When gray Se (at 4 gigapascals) is calculated with PET-OMAD-S+D3(BJ) (machine-learned potential), the volume per atom is 20.8 A^3/atom. Experimentally, Se (P3121) at ambient pressure has a volume of 27.26 Å³/atom (diffraction). We ran PBE+D3(BJ) on GaS (P-6m2) (ε_biax = +3% in the (0001) plane, all other strains zero) and found that its lowest zone-center optical phonon frequency (negative if imaginary) is 20.31 1/cm. When NbTaSi4 (Amm2) is calculated with SevenNet-l3i5 (machine-learned potential), the bulk modulus B_0 is 173 GPa. We ran r2SCAN+D3(BJ)-ATM on InAl2P2Sb (P3m1) and found that its lowest zone-center optical phonon frequency (negative if imaginary) is 48.75 1/cm. When In4GaAlP6 (Pm) (+3% uniaxial strain along [100]) is calculated with GGA-PBE, the volume per atom is 24.8 A^3/atom. We ran r²SCAN on HfZr3O8 (P-4m2) and found that its computed band gap E_g is 4.67 eV. We ran r²SCAN on Co3NiSi8 (C2/m) and found that its minimum first-shell coordination distance d_min of Co is 2.285 Å and its longest Co bond length in the first coordination shell is 2.313 Å. When CaLaAuSi3 (Amm2) (under biaxial strain of -1.5% in the (001) plane) is calculated with CHGNet 0.3.0 (machine-learned potential), the volume per atom is 21.8 A^3/atom. We ran PBEsol+D3 on BaCd2P2 (P-3m1) and found that its computed smallest valence-to-conduction band gap at the same k-point is 0.628 eV. When it is measured, the band gap is 1.51 eV (extrapolated with Varshni's formula, for 0 K, by photoluminescence). When Cs2HfCl3I3 (R3m) is calculated with GGA-PBE (remark: doubtful), the CBM effective mass is 1.82 mₑ. When SrHfCu10 (P6/mmm) (under biaxial strain of +1.5% in the (10-10) plane) is calculated with GGA-PBEsol (remark: doubtful), the perpendicular strain ε_⊥ along the (10-10) normal is -1.350 %. When Li2PbSn (P4/mmm) ([110] axis strained uniaxially by -3%) is calculated with MACE-MPA-0 (machine-learned potential) (remark: without LO-TO splitting), the highest Γ-point phonon frequency is 271 1/cm.